Computed values

Within HSE06, double perovskite NaBa2ReO6(100) surface (terminated by NaReO4 over O, from the bulk band edges) is found to have an E_vac − E_CBM of 4.4 eV.

K2PdSe2(011) surface (space group Immm, No. 71) (terminated by K over Se, from the bulk band edges) was studied in r2SCAN+rVV10, where its E_vac − E_CBM equals 2.6 eV.

The (010) surface of SrBeF4 (space group P21/c) (ending in SrF over F, from the bulk band edges) was studied in HSE06, where its E_vac − E_CBM equals -1.0 eV.

Within r²SCAN, the (0001) surface of Ge2TeSe (space group R-3m) (ending in half a plane of Ge over Te, from the bulk band edges) is found to have an E_vac − E_CBM of 4.0 eV.

HfSe3(130) surface (space group Cmcm, No. 63) (terminated by Se over Se (out of HfSe), Hf (out of HfSe), Se and Se, from the bulk band edges) was studied in HSE06, where its E_vac − E_CBM equals 4.6 eV.

Within r²SCAN, the (10-11) surface of LaSeF (space group P63/mmc) (ending in half a plane of Se over F, from the bulk band edges) is found to have an E_vac − E_CBM of 3.9 eV.

Cu2CrS4(001) surface (space group P-42m, No. 111) (terminated by 2 S over Cu2Cr, from the bulk band edges) was studied in r2SCAN+rVV10, where its E_vac − E_CBM equals 5.2 eV.

rock-salt NaBr(110) surface (terminated by NaBr over NaBr, from the bulk band edges) was studied in HSE06, where its E_vac − E_CBM equals 1.6 eV. In experiments on NaBr (Fm-3m), the electron affinity is 0.4 eV (experimental parameter quoted from the review by Poole et al.).

Within r2SCAN+U, Ca2MnHfO6(001) surface (space group P21/c, No. 14) (terminated by Ca2O2 over 2 O, from the bulk band edges) is found to have an E_vac − E_CBM of 2.1 eV.

Within r2SCAN+rVV10, CuC2NH2Br(01-1) surface (space group P-1, No. 2) (terminated by H over Br, from the bulk band edges) is found to have an E_vac − E_CBM of 3.7 eV.

SiAsTe3(10-14) surface (space group R-3, No. 148) (terminated by Te over AsTe and Si, from the bulk band edges) was studied in r2SCAN+rVV10, where its E_vac − E_CBM equals 4.2 eV.

Within r²SCAN, the (100) surface of Sr3AlHO4 (space group I4/mcm) (ending in Sr over 2 O, from the bulk band edges) is found to have an E_vac − E_CBM of -1.0 eV.